Simulation summary

[vdW-DF] S1 Se1 Zr1 (#156): calculated band-gap energy = 0.79 eV; vs measured: S1 Se1 Zr1 (alloy, P-3m1): band gap 1.32 eV (optical absorption)
[r2SCAN meta-GGA] ordered Mg0.25Hg0.75S (#115): calculated band-gap energy = 0.56 eV
[DFT (PBEsol)] Ge1 Si11 (#115) (remark: without LO-TO splitting): maximum zone-center phonon frequency (no LO-TO splitting) = 503 cm-1
[DFT (PBEsol)] Lu2WO6 (I-42m): volume per atom = 13.4 Å³ per atom; vs measured: Lu2WO6 (P2/c): volume 11.96 Å³/atom (300 K, diffraction)